When a (100) slab of ferroelectric sodium nitrite (8.9 Å thick film) is calculated with DFT-PBEsol, the calculated Eg^dir is 2.396 eV. Experimentally, bulk NaNO2 (Imm2) has an optical gap of 3.14 eV (293.15 K, optical absorption edge).

When ordered PdGe0.5Si0.5 in Pmn21 is calculated with DFT-PBEsol, the E_form is -0.56 eV per atom.

We ran r2SCAN+rVV10 on a (010) slab of GeZrO4 in Cmmm (13.4 Å thick film) and found that its ionisation energy is 7.68 eV.

We ran DFT-PBE on a (100) slab of WTi5C6 in C2/m (19.2 Å thick film) and found that its work function Φ is 3.91 eV.

We ran DFT (LDA) on Fe2CoNi in Cm (remark: doubtful: it includes the strain energy of another functional's geometry) and found that its E_form is 0.09 eV per atom.

We ran SCAN on a neutral Cu interstitial in Si7C in P-43m (Si-rich limit, 32-atom supercell) (remark: doubtful: it includes the strain energy of another functional's geometry) and found that its energy of formation is 0.90 eV.

When Si5C3 in P-43m is calculated with DFT-PBEsol, the bulk elastic modulus is 165 GPa.

When a (11-20) slab of TiMoN2 in P63/mmc (5.7 Å thick film) is calculated with DFT-r2SCAN (remark: doubtful), the electronic density of states near the Fermi level (within about 0.2 eV) is 0.367 states/eV per atom.

When a neutral Al vacancy in LaYAl2O6 in R32 (40-atom cell) is calculated with DFT-PBEsol, the average outward movement of the atoms coordinating the defect site is 0.120 Å and the largest displacement of a host atom is 0.567 Å.

We ran DFT-PBE on a (110) slab of Ti2Cd in I4/mmm (8.1 Å thick film) and found that its surface energy is 1.59 J m-2.

When a neutral Ge vacancy (site 4 of 5) in SiGe5N8 in Pm (28-atom cell) is calculated with DFT-PBE, the total magnetic moment per cell is 4 μ_B and the maximum local spin moment is 0.379 μ_B.

When the (010) surface of In3PAsSb in Imm2 (8.9 Å film) is calculated with DFT-r2SCAN, the ionisation energy is 4.90 eV.

When NaFeAs in P4/nmm is calculated with DFT (LDA) (remark: doubtful), the electronic density of states near the Fermi level (within about 0.2 eV) is 0.523 states/eV per atom.

When a (001) slab of gamma-tin difluoride (10.2 Å thick film) is calculated with DFT-PBEsol, the calculated band gap Eg is 2.80 eV.

We ran DFT-r2SCAN on a (11-20) slab of TaNbN in P3m1 (7.7 Å thick film) (remark: doubtful: it includes the strain energy of another functional's geometry) and found that its surface energy is 2.76 J m-2.

We ran DFT-PBEsol on NiFe in P-6m2 and found that its magnetic moment per atom is 1.54 Bohr magnetons per atom. Measurements on Fe0.5Ni0.5 (alloy, Fm-3m) find a saturation moment per atom of 1.69 μB (experimental value quoted from Swartzendruber et al.).

We ran RPBE on Si substituting for N (site 1 of 3) in Al4N3P in Pm (under +1.5% of biaxial strain in the (001) plane (on the ordered crystal's own axes), 1 in 12) (remark: doubtful: the moment doesn't fit the electron count, so bands are partly filled on this k-mesh) and found that its total magnetic moment per cell is 0.625 μ_B and its maximum local spin moment is 0.078 μ_B.

When ordered Hf0.25Zr0.25Ti0.5Si in Pm is calculated with PET-OMat-S (machine-learned potential), the volume per atom is 16.2 Å^3/atom.

When Ge on the Sb site in ordered AlP0.5Sb0.5 in P-4m2 (substitution level 1/8) is calculated with r2SCAN+SOC (remark: doubtful: it includes the strain energy of another functional's geometry), the energy of substitution is 1.00 eV.

We ran DFT-r2SCAN on a (110) slab of Na2CdSi in F-43m (4.9 Å thick film) and found that its surface energy is 0.32 J m-2.

When an ultrathin sheet of ordered Hf0.5Zr0.25Ti0.25S2 in P2/m (3L) is calculated with vdW-DF-C09, the E_vac − E_CBM is 5.58 eV.

When a (001) slab of HfTi2N3 in Immm (13.9 Å thick film) is calculated with RPBE, the work function Φ is 2.86 eV.

We ran RPBE on a (110) slab of ordered NiGe0.5Si0.5 in Pmm2 (9.1 Å thick film) (remark: doubtful: it includes the strain energy of another functional's geometry) and found that its surface energy is 0.56 J m-2.

When the (0001) surface of Cu2HfP2 in P-3m1 (6.1 Å film) is calculated with RPBE, the electronic density of states near the Fermi level (within about 0.2 eV) is 0.187 states/eV per atom.

We ran DFT-PBE on L11 silver antimony ditelluride and found that its electronic density of states near the Fermi level (within about 0.2 eV) is 0.263 states/eV per atom and its Fermi velocity averaged over the Fermi surface is 7.045 10⁵ m/s.

When the (110) surface of SnSiO4 in C2221 (5.1 Å film) is calculated with DFT-PBE, the E_vac − E_CBM is 5.84 eV.

We ran DFT-PBE on rock-salt strontium monosulfide and found that its calculated band gap Eg is 2.55 eV. Experimentally, SrS (Fm-3m) has a band gap of 4.1 eV.

We ran rigid-ion Morse (force field) on the (100) surface of Mg2Sn3O8 in C2/m (4.9 Å film) and found that its surface energy is 0.62 J m-2.

When a (110)-oriented film of IrCuAl2 (≈8 Å thick, Al → Ti substitution at the outermost Al sites) is calculated with DFT-PBEsol, the magnetic moment per atom is 0.03 Bohr magnetons per atom.

We ran DFT (LDA) on In2Ga2ScAlN6 in P1 and found that its density is 5.768 g/cc, its average distance from each atom to its closest neighbor is 1.955 Å, its a-axis lattice constant is 5.306 Å, its lattice constant b is 5.728 Å, its length of lattice vector c is 5.739 Å and its average bond length from Al to its 4 closest atoms is 1.896 Å.

We ran DFT-PBEsol on a neutral N interstitial in BaSn3 in P63/mmc (periodic cell with 24 atoms) and found that its largest displacement of a host atom is 0.397 Å.

When a (110) slab of zinc-blende gallium mononitride in F-43m (6.4 Å thick film) is calculated with DFT-PBEsol, the ionisation energy is 5.85 eV. As measured, GaN (P63mc) has an ionisation energy of 7.5 eV (p-type; sum of electron affinity and band gap).